Simulation summary

DFT (PBE) predicts that α-cristobalite SiO₂ (P4₁2₁2) has a calculated lowest direct bandgap of 5.504 eV. Experimentally, SiO2 (P42/mnm) has an optical gap of 8.75 eV (single crystal, 290 K, optical absorption threshold).
DFT (PBEsol) gives monoclinic LaTa₃O₉ (C2/m) (ε_[001] = +0.8%, uniaxial) a calculated lowest direct bandgap of 2.441 eV.
HSE06@PBE gives tetragonal MgPbO₂ (P4mm) a calculated lowest direct bandgap of 3.298 eV.
HSE06@PBE gives tetragonal Al₄As₃PO₁₆ (I-4) (ε_[001] = -3%, uniaxial) a calculated lowest direct bandgap of 6.344 eV.
PW91 gives tetragonal Y₂ScAlO₆ (P4/mmm) a calculated lowest direct bandgap of 2.630 eV.
rev-vdW-DF2 gives orthorhombic AsSI (Pnma) (+1% isotropic strain within the (001) plane) a calculated lowest direct bandgap of 1.478 eV.
HSE06@PBE predicts that monoclinic BiSb₃Se₄Te₂ (Pm) (+2.4% isotropic strain within the (001) plane) has a calculated lowest direct bandgap of 0.558 eV.
PBE0@PBE gives trigonal ordered ZnS₀.₅Se₀.₅ (P3m1) a calculated lowest direct bandgap of 3.057 eV.
HSE06 hybrid DFT gives BaCdFeH6 (F-43m) a calculated lowest direct bandgap of 2.891 eV.
PBE+D3(BJ) gives monoclinic In₃Ga₃Se₅Te (Cm) a calculated lowest direct bandgap of 0.447 eV.
DFT-LDA gives monoclinic SnMgSiGeN₄ (Cm) (+2% isotropic strain within the (001) plane) a calculated lowest direct bandgap of 1.692 eV.
HSE06@PBE predicts that orthorhombic ordered W₀.₂₅Mo₀.₇₅Te₂ (Pmm2) (ε_[100] = -1%, uniaxial) has a calculated lowest direct bandgap of 1.274 eV.